DFT results

When CsGaSe3 [P21/c] is calculated with r²SCAN+rVV10, the density is 4.60 g/cm³, the energy above the convex hull of competing phases is 5 meV/atom and the energy of cohesion is 3.32 eV per atom.

We ran r²SCAN+U on NiHfF6 [R-3] and found that its atomic volume is 14.2 Å^3/atom.

When EuMgH4 [Cmc21] is calculated with r2SCAN, the density is 4.27 g/cm³, the energy above the convex hull of competing phases is -4 meV/atom and the energy of cohesion is 2.69 eV per atom.

When Rh3H8 [Cmmm] is calculated with r2SCAN, the atomic volume is 8.5 Å^3/atom.

We ran r2SCAN on LaMnNi2 [Fm-3m] and found that its largest atomic magnetic moment is 4.24 μB, its μ_0M is 0.82 T, its Fermi-level spin polarization magnitude is 13 % and its energetic preference for ferromagnetism over the lowest-lying alternative ordering is 29 meV per magnetic atom.

We ran HSE06 on Dion–Jacobson layered perovskite CsBa2Nb3O10 and found that its calculated band gap E_g is 2.77 eV. Experimentally, CsBa2Nb3O10 (P4/mmm) has an optical gap of 3.25 eV (with about 10% of Ba₃Nb₅O₁₅ in the sample, at an unstated temperature, by diffuse reflectance, on a powder).

When W3Te2SeS3 [Cm] is calculated with r²SCAN+D4, the E_form is -0.54 eV per atom.

We ran r2SCAN on Al3B2P5O20 [C2] and found that its electronic contribution to the dielectric constant from r2SCAN is 2.28.